Calculated properties

CdSr2SeO6 (No. 225) by SevenNet-0 (machine-learned potential) → polycrystalline longitudinal elastic wave velocity v_l 5.413 km s⁻¹, isotropic aggregate V_S 2.666 km s⁻¹, Θ_D (elastic) 376.8 K
Hf3ZrN4 (Pm-3m) by PET-MAD-S 1.6 (machine-learned potential) → polycrystalline longitudinal elastic wave velocity v_l 5.741 km s⁻¹, isotropic aggregate V_S 3.273 km s⁻¹, Θ_D (elastic) 476.3 K
Ni7PtMnFe3 (No. 47) by r²SCAN → polycrystalline longitudinal elastic wave velocity v_l 5.687 km s⁻¹, isotropic aggregate V_S 3.046 km s⁻¹, Θ_D (elastic) 446.7 K
TaV2C2 (No. 15), in the Zr2TaC2 lattice by r²SCAN → polycrystalline longitudinal elastic wave velocity v_l 3.821 km s⁻¹, isotropic aggregate V_S 3.029 km s⁻¹, Θ_D (elastic) 390.6 K
KCaTa2O6 (Fm-3m), on the lattice of KBaTa2O6 by MACE-MPA-0 (machine-learned potential) → polycrystalline longitudinal elastic wave velocity v_l 6.131 km s⁻¹, isotropic aggregate V_S 3.447 km s⁻¹, Θ_D (elastic) 478.2 K
Pd2Y (No. 227) by PET-OMat-S (machine-learned potential) → polycrystalline longitudinal elastic wave velocity v_l 4.391 km s⁻¹, isotropic aggregate V_S 2.169 km s⁻¹, Θ_D (elastic) 271.7 K
half-Heusler HfPtPb (F-43m) by PET-OMAD-S (machine-learned potential) → polycrystalline longitudinal elastic wave velocity v_l 3.692 km s⁻¹, isotropic aggregate V_S 1.883 km s⁻¹, Θ_D (elastic) 224.8 K
Ga4As3Bi (No. 215) by DFT-LDA → polycrystalline longitudinal elastic wave velocity v_l 4.290 km s⁻¹, isotropic aggregate V_S 2.395 km s⁻¹, Θ_D (elastic) 274.3 K
Ca2Co3Au (R-3m) by r²SCAN+rVV10 → polycrystalline longitudinal elastic wave velocity v_l 4.364 km s⁻¹, isotropic aggregate V_S 2.389 km s⁻¹, Θ_D (elastic) 309.2 K
zinc-blende CdSe (No. 216) by Stillinger-Weber (force field) → polycrystalline longitudinal elastic wave velocity v_l 4.072 km s⁻¹, isotropic aggregate V_S 2.333 km s⁻¹, Θ_D (elastic) 255.1 K [measured: CdSe (P63mc): longitudinal speed of sound = 3.68 km/s (polycrystal, 295 K, ultrasonic pulse-echo), transverse speed of sound = 1.54 km/s (300 K), Debye temperature = 181 K]
cubic Laves phase Os2La by MACE-MPA-0 (machine-learned potential) → polycrystalline longitudinal elastic wave velocity v_l 3.851 km s⁻¹, isotropic aggregate V_S 1.430 km s⁻¹, Θ_D (elastic) 179.9 K
double perovskite WNiBa2O6 by SevenNet-l3i5 (machine-learned potential) → polycrystalline longitudinal elastic wave velocity v_l 5.497 km s⁻¹, isotropic aggregate V_S 2.971 km s⁻¹, Θ_D (elastic) 411.7 K
TiFe4Ir (F-43m) by MACE-MPA-0 (machine-learned potential) → polycrystalline longitudinal elastic wave velocity v_l 5.030 km s⁻¹, isotropic aggregate V_S 2.903 km s⁻¹, Θ_D (elastic) 409.9 K
PbAg7 (No. 225) by SevenNet-0 (machine-learned potential) → polycrystalline longitudinal elastic wave velocity v_l 3.024 km s⁻¹, isotropic aggregate V_S 1.176 km s⁻¹, Θ_D (elastic) 147.7 K
ZnMnIn2F6 (No. 225) by MACE-MPA-0 (machine-learned potential) → polycrystalline longitudinal elastic wave velocity v_l 4.587 km s⁻¹, isotropic aggregate V_S 2.360 km s⁻¹, Θ_D (elastic) 315.1 K
Ga6PAs5 (No. 5) by GGA-PBEsol → polycrystalline longitudinal elastic wave velocity v_l 5.060 km s⁻¹, isotropic aggregate V_S 2.953 km s⁻¹, Θ_D (elastic) 346.9 K